Compound	Symmetry	System	Functional	Remark	Result	measured
ferroelectric NaNO2	-	-0.5% biaxial strain in the (010) plane	r2SCAN	-	CBM effective mass 2.61 m₀	-
TiTaMo2	Fm-3m	-	PET-MAD-S 1.6 (machine-learned potential)	-	volume 16.4 Å^3/atom	-
MgAlSi	P4/nmm	-	PET-OMAD-S (machine-learned potential)	-	volume 17.8 Å^3/atom	-
vacancy-ordered double perovskite Cs2PtCl6	-	-	LAK	-	volume 29.9 Å^3/atom	volume = 29.35 Å³/atom (diffraction)
SrAlSiH	P3m1	-	r2SCAN	-	volume 19.1 Å^3/atom	-
hexagonal NbB2	-	+1% uniaxial strain along [0001]	PBEsol	-	volume 9.1 Å^3/atom	-
In	Cmce	-	optB88-vdW	-	lowest zone-center optical phonon frequency (negative if imaginary) 43.43 1/cm	-
SrLa	P4/mmm	-	PBEsol	doubtful: the cell and its end members may not have kept one structure	ΔE_mix vs. Fm-3m Sr and Fm-3m La 199.8 meV per atom	-